Simulation summary

CN₂Nb₂Zr (space group I4/mmm); MACE-MPA-0 (machine-learned potential); formation enthalpy: -0.99 eV/atom
AgAlTe2 (space group R-3m); PBEsol; electronic density of states near the Fermi level (within about 0.2 eV): 0.376 states/eV per atom; average band velocity magnitude at EF: 5.542 10⁵ m/s; GH: 25.94 GPa; Young's modulus (Voigt–Reuss–Hill average): 69.02 GPa; C11: 108.6 GPa; C12: 45.44 GPa
Sc₂IrPd intermetallic (space group P4/mmm); rev-vdW-DF2 (remark: doubtful: differences from other cells or methods may come from unequal k-meshes, smearings or other settings; without LO-TO splitting); highest optical phonon frequency at Γ: 288 1/cm
potassium cadmium thallium chloride (KCdTlCl₆) (space group P312); r2SCAN; cell volume per atom: 30.3 A^3/atom
Al₃HfIr₃Mg₃Zr₂ (space group Imm2); r2SCAN; formation enthalpy: -0.72 eV/atom
AuBrClINa₄ (space group P2/m), +1.6% axial strain along [001] at fixed cross-section; PBE0; calculated Eg: 3.50 eV
CaZnGa2 (space group R-3m); AM05; cell volume per atom: 20.5 A^3/atom
LaPdInGa₂ intermetallic (space group I4̄m2); r²SCAN+SOC; calculated Eg: 0.00 eV
sodium silver thallium chloride (Na₂AgTlCl₆) (space group R3); HSE06; cell volume per atom: 25.8 A^3/atom
GePdSiV (space group Pmn2₁); HISS; calculated Eg: 0.00 eV
sodium lithium oxide (Na₂LiO₃) (space group Cm); MACE-MPA-0 (machine-learned potential); GH: 6.21 GPa; Young's modulus (Voigt–Reuss–Hill average): 17.81 GPa; frequency of the highest optical mode at Γ in the computed cell: 868.3 1/cm; νH: 0.434; polycrystalline longitudinal sound velocity: 5.037 km/s; polycrystalline transverse sound velocity: 1.719 km/s
MnZnGe (space group I4/mmm); vdW-DF-cx; calculated Eg: 0.00 eV
SrCaAu₂Ag₂ intermetallic (space group C2/m); r2SCAN; length of lattice vector a: 8.192 Å; length of lattice vector b: 4.738 Å; c-axis lattice parameter: 7.512 Å; D_calc: 8.399 g/cm3; nearest-neighbor distance averaged over all atoms: 2.924 Å; average bond length from Sr to its 14 closest atoms: 3.489 Å
ScCu₄Cd intermetallic (space group F4̄3m); PBEsol; electronic density of states near the Fermi level (within about 0.2 eV): 0.512 states/eV per atom; GH: 62.58 GPa; Young's modulus (Voigt–Reuss–Hill average): 161.7 GPa; C11: 196.6 GPa; C12: 95.98 GPa; C44: 72.41 GPa
lithium scandium nickel silicide (LiScNiSi) (space group F4̄3m), (001) in-plane biaxial strain of +1.2%; BLYP (remark: doubtful: the differences between the cells may be largely numerical noise or rounding; without LO-TO splitting); highest optical phonon frequency at Γ: 420 1/cm
AsIrTe (space group Pmn2₁), (100) in-plane biaxial strain of +1%; SCAN+rVV10; cell volume per atom: 20.2 A^3/atom
lutetium zinc indium oxide (LuZn₃InO₆) (space group R3m); PBEsol (remark: without LO-TO splitting); highest optical phonon frequency at Γ: 710 1/cm
MoSi2-type AlAu₂, (001) in-plane biaxial strain of +0.5%; EAM (force field); cell volume per atom: 17.4 A^3/atom
C₂SiTi (space group P4̄m2), +2% axial strain along [001] at fixed cross-section; evGW0@r²SCAN; calculated direct gap Eg,dir: 0.933 eV
Cd2HgZnTe2SeS (space group Pmm2); Stillinger-Weber (force field); GH: 23.72 GPa; Young's modulus (Voigt–Reuss–Hill average): 62.16 GPa; frequency of the highest optical mode at Γ in the computed cell: 400.0 1/cm; ΔE_mix vs. Pmm2 Cd₂HgZnSe₃S and Pmm2 Cd₂HgZnTe₃S: 8.929 meV per atom; νH: 0.310; polycrystalline longitudinal sound velocity: 3.718 km/s
rubidium magnesium antimonide (RbMgSb) (space group P4/nmm); PET-MAD-S 1.6 (machine-learned potential); compression modulus: 22 GPa
magnesium scandium aluminum sulfide (MgScAlS₄) (space group Imma); r2SCAN; hole effective mass mh* harmonically averaged over directions: 0.582 m0
Sn5SSe3Te (space group R3m); LDA; cell volume per atom: 26.1 A^3/atom
Cu5Al (space group P-62m); rev-vdW-DF2; electronic density of states near the Fermi level (within about 0.2 eV): 0.289 states/eV per atom
MgCdAg2Sc2Te6 (space group P1); PET-OMat-S (machine-learned potential); cell volume per atom: 34.9 A^3/atom
cadmium metatantalate (space group C2/m); PET-OMAD-S (machine-learned potential); GH: 47.95 GPa; Young's modulus (Voigt–Reuss–Hill average): 126.2 GPa; νH: 0.316; polycrystalline longitudinal sound velocity: 4.738 km/s; polycrystalline transverse sound velocity: 2.459 km/s; elastic Debye temperature θD: 346.1 K
Hf₃TiPd₂ intermetallic (space group P4mm), (001) in-plane biaxial strain of -2.4%; r2SCAN (remark: doubtful); E_strain: 7.022 meV per atom
barium silver arsenide (BaAg₂As₄) (space group Fddd), constrained to the BaAg₂P₄ lattice; MS1; electronic density of states near the Fermi level (within about 0.4 eV): 0.111 states/eV per atom
Hf₂S₃Se₅Te₂ (space group P1); r²SCAN+D3(BJ); formation enthalpy: -0.83 eV/atom
YZnGa5 (space group P4/mmm); SevenNet-0 (machine-learned potential); cell volume per atom: 19.3 A^3/atom
cubic BAs (space group F-43m), +1.12% shear strain between [110] and [001]; GAM; calculated direct gap Eg,dir: 3.162 eV; vs lab value: unstrained BAs (zinc blende, F-43m): smallest direct gap 4.12 eV (300 K, spectroscopic ellipsometry)
Ga4Al3As7 (space group R3m); HISS; calculated Eg: 2.14 eV